Simulation summary

crystal  space group  case  functional  remark  result  experimental value
Be2PoTe  P3m1  temperature: 300  Boltzmann equation in r²SCAN+rVV10  -  r²SCAN+rVV10 κ_l,avg at room temperature 38.0 W m-1 K-1; κ_lat along the lowest-conductivity axis (T = 300 K, BTE, r²SCAN) 26.54 W m-1 K-1; highest-to-lowest directional ratio of lattice thermal conductivity κ_l at room temperature obtained by solving the BTE with r2SCAN force constants 1.65; mean relative phonon linewidth at room temperature (BTE, r2SCAN) 0.38 %; relative coherence contribution to the lattice thermal conductivity at room temperature (BTE, r2SCAN) 0.08 %  -
BiNb₃NiO₁₃Pb₃  P1  temperature: 300  Boltzmann equation in r²SCAN  -  mean relative phonon linewidth at room temperature (r2SCAN) 5.1 %; proportion of the phonon thermal conductivity due to interband tunnelling at room temperature in r2SCAN 55 %  -
Al₃GeKSb₂  Pnnm  -  HSE06 hybrid DFT  -  volume per atom 26.7 Å^3/atom  -
Al₂N₃Sc  Cmc2₁  -  r2SCAN meta-GGA  -  net magnetization 0.00 μB/atom  -
Mg₂Mo₃O₈  R3m  -  r2SCAN meta-GGA  -  volume per atom 11.3 Å^3/atom  Mg2Mo3O8 (P63mc): volume = 10.93 Å³/atom (293 K, diffraction)
YCuZn4  P-6m2  (10-10) surface  DFT (PBEsol)  -  specific surface energy 1.43 J/m2  -
SmNi2Si2  I4/mmm  (105) surface, no spin  DFT (PBEsol)  -  workfunction 3.82 eV  -
NaAlTe2  I4/mcm  (110) surface  r²SCAN+rVV10  -  ionization energy 4.11 eV  -
As₆BeZn₈  Pmma  -  r2SCAN meta-GGA  -  mass density 5.49 g cm⁻³; decomposition energy ΔE_d (compound minus competing phases) 20 meV atom⁻¹; cohesive energy E_c 2.38 eV atom⁻¹  -
Cr₂Mn₂Ni₂O₉  P3̄c1  temperature: 300  Boltzmann equation in r²SCAN+U  -  mean relative phonon linewidth at room temperature (BTE, r2SCAN+U) 0.69 %; relative contribution of phonon coherences to the lattice thermal conductivity at room temperature (BTE, r2SCAN+U) 2.22 %  -
Bi₂CsLiMg₃Se  Aem2  -  r²SCAN+rVV10  -  shear modulus 10 GPa; E 25 GPa  -
SrMn2O3  Cmc21  -  r²SCAN+U, Reuss's bound at 300 K  -  Reuss-averaged bulk modulus at room temperature from r2SCAN with a Hubbard U correction 92.4 GPa  -
In₂Te₅(I)  -  -  an optimally tuned hybrid with spin-orbit coupling  -  calculated band gap 1.26 eV  -
DyMg₂Rh₃  P4/mmm  -  r2SCAN meta-GGA  -  ρ(300 K) 5.3 μΩ cm  -
Ag₂Cd₂Ga₂Se₃Te₃  C2  -  r2SCAN meta-GGA  -  shear modulus 16 GPa; E 44 GPa  -
AlBe₄CuO₆  R3̄m  temperature: 300  r²SCAN+U  -  largest principal value of the r2SCAN+U BTE lattice thermal conductivity tensor at room temperature 127.33 W m-1 K-1; κ_l,avg (300 K, isotopically pure, BTE, r²SCAN+U) 101.72 W m-1 K-1; 4-phonon to total scattering rate ratio τ_4ph⁻¹/τ_tot⁻¹ for heat-carrying modes (phonon BTE, r2SCAN+U, 300 K) 5.5 %; phonon mean free path at 50% cumulative lattice thermal conductivity at room temperature (BTE, r2SCAN+U) 52.9 nm; lattice thermal conductivity along the a axis at room temperature from the Boltzmann transport equation with r2SCAN+U 127.33 W m-1 K-1; b-axis κ_L at room temperature from the phonon BTE with r2SCAN+U 127.33 W m-1 K-1  -
Li2BaS2  I4/mmm  temperature: 300  Boltzmann equation in PET-MAD, on a structure that the potential relaxed and DFT didn't  -  average phonon thermal conductivity at room temperature from Boltzmann transport with an ML potential 4.37 W m-1 K-1; BTE-calculated κ_latt in the direction of easiest heat flow at room temperature (ML interatomic potential) 4.87 W m-1 K-1; κ_L along the lowest-κ direction at room temperature (MLIP, BTE) 3.37 W m-1 K-1; max/min LTC anisotropy at room temperature (MLIP-BTE) 1.44; average isotopically pure lattice thermal conductivity at room temperature (BTE, machine-learning potential) 4.53 W m-1 K-1; average phonon linewidth-to-frequency ratio at room temperature from the Boltzmann transport equation with a machine-learned interatomic potential 2.43 %  -
Ga₇La₅O₂₁Y₂  R3  -  r2SCAN meta-GGA  -  optical dielectric constant 4.52; minimum optical phonon frequency at q = 0 57 cm⁻¹; frequency of the highest optical mode at the Γ point (LO–TO splitting included) 719 cm⁻¹; average frequency ω_avg of the polar lattice vibrations 128 cm⁻¹  -
O₆TiW₂  P4₂/mnm  -  r²SCAN+U  -  net magnetization 0.00 μB/atom  -
Li3SeF  Pm-3m  -  HSE06 hybrid DFT  -  net magnetization 0.00 μB/atom  -
Cu₂Nd₁₄P₆S₇  Pmmm  -  r²SCAN, from the optical spectrum  -  free-carrier plasma frequency ω_p 3.56 eV  -
B₂Ir₅Si  I4/mcm  -  DFT (PBEsol)  -  volume per atom 11.9 Å^3/atom  -
AlCuS₂  P4̄2c  -  a model fitted to full electron-phonon transport (PBEsol, on bands fitted to HSE06's)  -  maximum n-type power factor (direction-averaged, from a model fitted to full matrix elements) 8.5 μW/(cm K²)  -
TiO  I4/mmm  -  r²SCAN+U  -  B_0 170 GPa  -
KRhTe₂  R3̄m  carriers: electrons  PBEsol, with HSE06's band energies  -  best-axis electron mobility from a full-matrix-element calculation 1100 cm²/Vs; ab-plane electron mobility μ_e for tetragonal, trigonal or hexagonal symmetry 1100 cm²/Vs; electron mobility along the c axis of a tetragonal, trigonal or hexagonal crystal 310 cm²/Vs; weighted electron mobility 760 cm²/Vs; electron momentum scattering time 130 fs; n-type Seebeck coefficient magnitude predicted by that model for 10¹⁸ carriers/cm³ 420 μV K⁻¹  -
Li2MgGa  F-43m  -  r²SCAN, from the optical spectrum  -  free-carrier plasma frequency ω_p 6.42 eV  -
Bi₂O₅Te  Cmc2₁  -  HSE06 hybrid DFT  -  calculated E_g (direct) 3.76 eV; mass density 7.76 g cm⁻³; decomposition energy ΔE_d (compound minus competing phases) 54 meV atom⁻¹  Bi2O5Te (Aem2): band gap = 3.21 eV; Bi2O5Te (smirnite, Aem2): density = 7.78 g/cm³ (specific gravity)
LiY2NCl2  P63/mmc  -  DFT (PBEsol)  -  mass density 4.27 g cm⁻³; decomposition energy ΔE_d (compound minus competing phases) 74 meV atom⁻¹; DOS at E_F 0.23 per eV per atom  -
CaCuO2  P4/mmm  -  r²SCAN+U  without scattering by spins  lattice thermal conductivity along the a axis at room temperature from the Boltzmann transport equation with r2SCAN+U 11.30 W m-1 K-1; b-axis κ_L at room temperature from the phonon BTE with r2SCAN+U 11.30 W m-1 K-1; c-axis lattice thermal conductivity at room temperature from the Boltzmann transport equation with r2SCAN+U 7.58 W m-1 K-1; largest principal value of the r2SCAN+U BTE lattice thermal conductivity tensor at room temperature 11.30 W m-1 K-1; κ_l,avg (300 K, isotopically pure, BTE, r²SCAN+U) 10.20 W m-1 K-1  -
GeInSe  R3̄m  -  r²SCAN+rVV10  -  B_0 35 GPa  -
NbSiZn  Cmcm  -  r2SCAN meta-GGA  -  mass density 6.68 g cm⁻³; cohesive energy E_c 4.47 eV atom⁻¹; DOS at E_F 0.664 per eV per atom  -
Ga₃PTe₃  Pc  -  r2SCAN meta-GGA  -  mass density 5.34 g cm⁻³; decomposition energy ΔE_d (compound minus competing phases) 39 meV atom⁻¹; cohesive energy E_c 3.07 eV atom⁻¹  -